First-principles data

Calculations on CaPb3Te4 (Pm-3m) with PBEsol yield a B0 of 44 GPa.
With PBEsol, we obtain for VNb2CN2 (No. 187) a B0 of 317 GPa.
Calculations on cubic BN with PBEsol yield a B0 of 386 GPa. Experiment gives it a bulk modulus of 377 GPa (synchrotron powder diffraction in a diamond anvil cell to 66 GPa).
With PET-OMAD-S (machine-learned potential), we obtain for ZrWAlC (No. 187) a B0 of 161 GPa.
With PBEsol, we obtain for Mo (No. 229) (at 2.5 gigapascals) a B0 of 292 GPa. Experiment gives Mo (Im-3m) at ambient pressure a bulk modulus of 261 GPa (fiber).
With PBEsol, we obtain for Sc2GaN3 (No. 139) (uniaxial [001] strain of -3%) a B0 of 220 GPa.
Calculations on TiSiC2 (P-4m2) with PET-OMat-S (machine-learned potential) yield a B0 of 173 GPa.
With PBEsol, we obtain for PdZnF6 (No. 148) a B0 of 39 GPa.
With PET-OMAD-S (machine-learned potential), we obtain for B2 CsCl (at 6 gigapascals) a B0 of 47 GPa. When CsCl (Pm-3m) is measured, the bulk modulus is 18.2 GPa (isothermal, zero pressure).
With PBEsol, we obtain for ScAlN2 (P4/mmm) a B0 of 227 GPa.
Calculations on WTaNb2C4 (P4/mmm) with MACE-MPA-0 (machine-learned potential) yield a B0 of 369 GPa.
With PBEsol, we obtain for LuTiH4 (P4/mmm) a B0 of 119 GPa.
With r²SCAN, we obtain for TiRuGe (No. 129) a B0 of 146 GPa.
Calculations on ordered Ga0.5Al0.5P0.5Sb0.5 (No. 25) (uniaxial [010] strain of -2.4%) with PBEsol yield a B0 of 70 GPa.
Calculations on BeWO4 (No. 216) with SevenNet-0 (machine-learned potential) yield a B0 of 77 GPa.
With PBEsol, we obtain for SrCa (P4/mmm) a B0 of 15 GPa.